Simulation summary

N2 Ti1 Zn1 (No. 122), neutral Ti vacancy, 40-atom supercell, referenced to the pure elements
functional: SevenNet-l3i5 (machine-learned potential)
formation energy: 9.34 eV

As2 Ba1 Hf1 (No. 194), neutral Hf vacancy, 32-atom supercell, referenced to the pure elements
functional: WC
remark: doubtful: it includes the strain energy of another functional's geometry
formation energy: 5.39 eV

tetragonal Heusler FeRh<sub>2</sub>Sn, neutral Fe vacancy, 32-atom supercell, referenced to the pure elements
functional: DFT-r2SCAN
formation energy: 0.67 eV

Ge1 Si2 Ti2 V1 (No. 65)
functional: vdW-DF2
remark: doubtful: it includes the strain energy of another functional's geometry
formation energy: -0.09 eV per atom

Ag1 Al1 Sc4 Zn2(10-10) surface (No. 166), slab thickness = 6.8 Å
functional: N12
remark: doubtful: it includes the strain energy of another functional's geometry
surface energy: 1.61 J/m²

NaLiMnBr4 (I-4)
functional: DFT-PBEsol
elastic constant C44: 3.28 GPa
highest zone-centre vibration of the computed cell: 304.4 cm⁻¹
largest spin moment on one atom: 4.326 μB
Poisson's ratio (Hill average): 0.369
longitudinal speed of sound in a polycrystal: 1.763 km/s
transverse speed of sound in a polycrystal: 0.802 km/s

Hf1 Pd4 Zn5(101) surface (No. 123), slab thickness = 12.1 Å
functional: WC
density of states within about 0.2 eV of the Fermi level: 0.429 states/eV per atom

Hf6 In2 N1(0001) surface (No. 164), slab thickness = 20.4 Å
functional: DFT-HSE06
remark: doubtful: it includes the strain energy of another functional's geometry
surface energy: 1.84 J/m²

AlB2-type MnB2 (P6/mmm), Lu substituting for Mn, 1 in 8
functional: vdW-DF2
density of states within about 0.4 eV of the Fermi level: 0.381 states/eV per atom
spin polarisation near the Fermi level: 5.03 %
net spin moment of the cell: 3.154 μB
largest spin moment on one atom: 2.430 μB

Se3 Sn2(010) surface (No. 62), slab thickness = 8.0 Å
functional: SevenNet-l3i5 (machine-learned potential)
surface energy: 0.14 J/m²

Br1 I1 La1 (No. 11)
functional: r2SCAN+D3(BJ)
volume: 37.1 Å³ per atom

Na3 Nb1 Se4 (No. 217), neutral Na vacancy, supercell of 32 atoms
functional: DFT-HSE06
remark: doubtful: a missing or small moment may come from starting with too little spin, or none
calculated gap between filled and empty levels: 0.000 eV

CsHPtF6 (C2), Sb substituting for Pt, 1 in 4
functional: DFT-r2SCAN
lattice constant a: 8.021 Å
mean distance from the doped site to its 6 nearest neighbours: 1.898 Å

GdOs2Si2 (I4/mmm), Mo substituting for Os, 1 in 10
functional: DFT-r2SCAN
density of states within about 0.4 eV of the Fermi level: 0.552 states/eV per atom
spin polarisation near the Fermi level: -5.19 %
net spin moment of the cell: 35.63 μB
largest spin moment on one atom: 7.128 μB

Ca2 Ra1 Sb2(10-11) surface (No. 164), slab thickness = 11.9 Å
functional: DFT-HSE06
calculated smallest direct gap: 2.022 eV

Cr2 S5 Te1 Ti1 (No. 8)
functional: rVV10
density: 4.011 g/cm³
mean distance to the nearest neighbour: 2.380 Å
lattice constant a: 13.27 Å
lattice constant b: 3.417 Å
lattice constant c: 8.423 Å
β of the conventional cell: 107.6 °

K5 Li1 Sb2 (No. 166)
functional: r2SCAN+D3(BJ)
volume: 36.6 Å³ per atom

Cu1 Ni3(11-20) surface (No. 166), slab thickness = 6.2 Å
functional: DFT-HSE06
remark: doubtful: it includes the strain energy of another functional's geometry
surface energy: 1.72 J/m²

Hf1 N1 Ti1(11-20) surface (No. 156), slab thickness = 6.2 Å
functional: DFT-r2SCAN
surface energy: 2.43 J/m²

P4 S1 Y5(100) surface (No. 87), slab thickness = 8.8 Å
functional: DFT-r2SCAN
surface energy: 1.13 J/m²

La1 Mg8 Sb6(11-20) surface (No. 148), slab thickness = 8.1 Å
functional: DFT (LDA)
density of states within about 0.2 eV of the Fermi level: 0.295 states/eV per atom

Ga2 Sr1 Te4 (No. 66)
functional: DFT-PBEsol
volume: 31.8 Å³ per atom
lab value: volume = 32.54 Å³/atom (diffraction)

Ge2 Sc2 Se5 (No. 8)
functional: PET-OMat-S (machine-learned potential)
shear modulus (Hill average): 22.30 GPa
Young's modulus (Hill average): 57.39 GPa
Poisson's ratio (Hill average): 0.287
longitudinal speed of sound in a polycrystal: 3.944 km/s
transverse speed of sound in a polycrystal: 2.157 km/s
elastic Debye temperature: 247.4 K

Ba1 In1 Pd1 (No. 198)
functional: PET-OMat-S (machine-learned potential)
longitudinal speed of sound in a polycrystal: 2.769 km/s
transverse speed of sound in a polycrystal: 1.225 km/s
elastic Debye temperature: 129.4 K